Calculated properties

We ran RPA@r2SCAN on CaAuSi [P6̄m2] and found that its E_form is -0.6 eV atom⁻¹.

We ran HSE on Sr₂CaAu₃Si₆ [C2/m] and found that its computed band gap Eg is 0.0 eV.

We ran SCAN+rVV10 on cuprite Cu₂O ((111) in-plane biaxial strain of +1.5%) and found that its volume per atom is 13 Å^3/atom. In experiments on unstrained Cu2O (Pn-3m), the volume is 12.96 Å³/atom (diffraction).

We ran HSE06+BSE on RbICl [P-1] and found that its binding energy of the lowest zero-momentum exciton is 1.935 eV.

When Ca₂PtN₂ [I4/mmm] is calculated with SevenNet-l3i5 (machine-learned potential), the second-order elastic constant C44 is 30.98 GPa, the ν_VRH is 0.259, the longitudinal sound velocity vl (polycrystalline) is 4.381 km/s, the transverse elastic wave velocity in the polycrystal is 2.499 km/s and the Debye temperature derived from elastic moduli is 324.2 K.

We ran HSE on Ti₂AgB₂ [Cmmm] and found that its density of electronic states g(E) within roughly 0.2 eV on either side of the Fermi level is 0.316 states/eV per atom.

We ran MACE-MPA-0 (machine-learned potential) on Zr₃SiSe [Cmcm] and found that its minimum optical phonon frequency ω_min at the Γ point (imaginary modes negative) is 59.73 cm^-1.

When ordered WS₁.₂₅Se₀.₇₅ [P3m1] (1 GPa) is calculated with r2SCAN+D3(BJ) (remark: without LO-TO splitting), the maximum zone-center phonon frequency (no LO-TO splitting) is 439 cm^-1.

We ran r²SCAN on A15 Mo3Sn [Pm-3n] (-1% biaxial strain in the (001) plane) and found that its density of electronic states g(E) within roughly 0.2 eV on either side of the Fermi level is 0.559 states/eV per atom, its total energy per atom referenced to zero strain is 4.967 meV per atom and its avg. in-plane stress (+ = tension) is -4.926 GPa.

We ran GGA-PBEsol on Hf3BC3 [P4/mmm] and found that its volume per atom is 12 Å^3/atom.

We ran DD-RSH-CAM on LuTaN2O [Pmc21] and found that its computed band gap Eg is 2.8 eV.

We ran WC on Cs₆AgAuO₂ [P6̄m2] and found that its computed minimum direct band gap is 1.524 eV.

When HgGa₄P₄Se [R3m] (+1.5% biaxial strain parallel to (0001), zero out-of-plane strain) is calculated with GGA-PBEsol (remark: without LO-TO splitting), the maximum zone-center phonon frequency (no LO-TO splitting) is 360 cm^-1.

When LaAgF₄ [P4/mmm] is calculated with GGA-PBEsol, the polycrystalline shear modulus in the Voigt-Reuss-Hill approximation is 21.71 GPa, the VRH Young's modulus is 59.42 GPa, the second-order elastic constant C11 is 140.9 GPa, the second-order elastic constant C12 is 65.09 GPa and the second-order elastic constant C13 is 47.65 GPa.

We ran PET-OMAD-S (machine-learned potential) on CuInSe2 [R3m] and found that its B0 is 56 GPa. Experiment gives CuInSe2 (chalcopyrite, I-42d) a bulk modulus of 48 GPa.

When PdZn [C2/m] is calculated with GGA-PBEsol, the volume per atom is 14 Å^3/atom. When PdZn (P4/mmm) is measured, the volume is 14.06 Å³/atom (diffraction).

We ran DD-r2SCANH on Al8AsN7 [F-43m] and found that its computed band gap Eg is 1.6 eV.

When CoNi₂Ga [P4/mmm] (uniaxial [001] strain of -3%) is calculated with HSE, the computed band gap Eg is 0.0 eV.

We ran GGA-PBEsol on Na₃BiS₄ [I4̄2m] and found that its B0 is 22 GPa.

When CaMnF₆ [R3̄] (uniaxial [0001] strain of -1.5%) is calculated with TM, the magnetization M is 0.4 μ_B/atom.

We ran HSE on Ta6AgPd3 [Amm2] (remark: doubtful) and found that its density of electronic states g(E) within roughly 0.2 eV on either side of the Fermi level is 0.446 states/eV per atom.

When TiRuWN3 [P-6] is calculated with MACE-MPA-0 (machine-learned potential), the volume per atom is 10 Å^3/atom.

When NaAuBaTe₂ [P2/c] is calculated with r²SCAN, the orientationally averaged electronic relative permittivity εr,∞ is 5.638 and the static refractive index n(0) averaged over directions is 2.374.

We ran r²SCAN on Cs2O8IBr [I-4m2] (+0.5% biaxial strain in the (001) plane) and found that its volume per atom is 21 Å^3/atom.